rutile (TiO<sub>2</sub>)
functional: SevenNet-0 (machine-learned potential)
average volume per atom: 10.7 Å3/atom
experimental value: volume = 10.39 Å³/atom (300 K, diffraction)

rhombohedral ordered ScGa<sub>0.5</sub>Al<sub>0.5</sub>O<sub>3</sub> (R3), under 7.5 GPa
functional: GGA-PBEsol
average volume per atom: 9.8 Å3/atom

trigonal Bi1 Pd1 Pt1 Sb1 (P3m1)
functional: GGA-PBE
average volume per atom: 22.4 Å3/atom

orthorhombic Bi1 O6 Pb2 Sc1 (Amm2)
functional: r²SCAN
average volume per atom: 14.6 Å3/atom

rhombohedral Pt4 Y3 (R-3)
functional: GGA-PBEsol
average volume per atom: 19.9 Å3/atom

KCr4Sb12 (Im-3)
functional: GGA-PBE
average volume per atom: 25.8 Å3/atom

orthorhombic Cr4 N5 Nb1 (Immm)
functional: PET-OMat-S (machine-learned potential)
average volume per atom: 9.3 Å3/atom

tetragonal Li3 P1 S4 (I-42m)
functional: PET-OMat-S (machine-learned potential)
average volume per atom: 19.8 Å3/atom

tetragonal Hf1 Mo1 O8 Zr2 (P-4m2)
functional: PET-OMat-S (machine-learned potential)
average volume per atom: 11.1 Å3/atom

mullite-type Bi<sub>2</sub>Al<sub>4</sub>O<sub>9</sub>, -1% (001) biaxial strain
functional: GGA-PBEsol
average volume per atom: 11.8 Å3/atom
experimental value: unstrained Bi2Al4O9 (Pbam): volume = 11.90 Å³/atom (diffraction)

trigonal Co7 Fe2 Ni1 (P3m1), +3% (0001) biaxial strain
functional: GGA-PBE
average volume per atom: 11.5 Å3/atom

monoclinic ordered Hf<sub>0.5</sub>Zr<sub>0.5</sub>Se<sub>2</sub> (C2/m), +0.5% (100) biaxial strain
functional: r²SCAN+rVV10
average volume per atom: 25.6 Å3/atom

trigonal Hg1 S1 (P3<sub>1</sub>21), under 4 GPa
functional: GGA-PBEsol
average volume per atom: 19.5 Å3/atom
experimental value: Hg1 S1 (P3221) at ambient pressure: volume = 23.55 Å³/atom (diffraction)

hexagonal S4 V3 (P6<sub>3</sub>/m), +1.6% uniaxial deformation along [11-20]
functional: WC
average volume per atom: 16.3 Å3/atom
experimental value: unstrained S4 V3 (P63/m): volume = 16.89 Å³/atom (100 K, diffraction)

monoclinic Ge1 O8 Pb7 (Cm)
functional: rev-vdW-DF2
average volume per atom: 18.6 Å3/atom

cubic B6 Y1 (Pm-3m)
functional: GGA-PBE
average volume per atom: 9.8 Å3/atom

trigonal ordered AlP<sub>0.5</sub>As<sub>0.5</sub> (P3m1)
functional: r²SCAN
average volume per atom: 21.7 Å3/atom

rhombohedral As1 P1 Si1 Zn1 (R3m)
functional: PET-OMat-S (machine-learned potential)
average volume per atom: 21.0 Å3/atom

tetragonal ordered Si<sub>0.5</sub>Ge<sub>0.25</sub>Sn<sub>0.25</sub> (P-4m2)
functional: GGA-PBEsol
average volume per atom: 24.0 Å3/atom

trigonal ordered Ge<sub>0.25</sub>Si<sub>0.75</sub>O<sub>2</sub> (P3), under 6 GPa
functional: r²SCAN
average volume per atom: 14.3 Å3/atom

tetragonal Cu1 Pt1 Ti2 (P4/mmm)
functional: GGA-PBEsol
average volume per atom: 14.7 Å3/atom

trigonal Se (P3<sub>1</sub>21), -2% (0001) biaxial strain
functional: r²SCAN+D3(BJ)
remark: doubtful: it relaxed to a cell whose proportions differ from the given one's by over 8%
average volume per atom: 26.0 Å3/atom
experimental value: unstrained Se (P3221): volume = 27.10 Å³/atom (diffraction)

rhombohedral Al4 Co1 Rh1 W2 (R-3m), under 12 GPa
functional: GGA-PBE
average volume per atom: 13.4 Å3/atom

trigonal ordered Ga<sub>0.75</sub>Al<sub>0.25</sub>N (P3m1), +1.6% uniaxial deformation along [0001]
functional: LAK
average volume per atom: 11.6 Å3/atom

monoclinic Co1 Si2 V1 (P2<sub>1</sub>)
functional: GGA-PBEsol
average volume per atom: 11.8 Å3/atom

In2PAs (P-4m2)
functional: GFN1-xTB (tight binding)
average volume per atom: 27.2 Å3/atom

tetragonal Ag1 La2 Sb4 Zn1 (P-4m2), -3% (001) biaxial strain
functional: r²SCAN
average volume per atom: 25.9 Å3/atom

cubic Ba1 O3 Ti1 (Pm-3m)
functional: PBE+U
average volume per atom: 13.3 Å3/atom
experimental value: volume = 13.14 Å³/atom (298 K, diffraction)

orthorhombic ordered In<sub>0.2</sub>Ga<sub>0.4</sub>Al<sub>0.4</sub>Sb (Imm2), under 6 GPa
functional: MACE-MPA-0 (machine-learned potential)
average volume per atom: 28.1 Å3/atom

cubic Cu6 Fe1 Ge1 S8 (F-43m), -2.4% (001) biaxial strain
functional: GGA-PBEsol
average volume per atom: 17.1 Å3/atom

monoclinic ordered In<sub>0.5</sub>Sc<sub>0.25</sub>Al<sub>0.25</sub>N (Cm), +2% uniaxial deformation along [100]
functional: GGA-PBE
average volume per atom: 14.3 Å3/atom

MnFePd3Ni3 (P-4m2)
functional: vdW-DF2
average volume per atom: 14.4 Å3/atom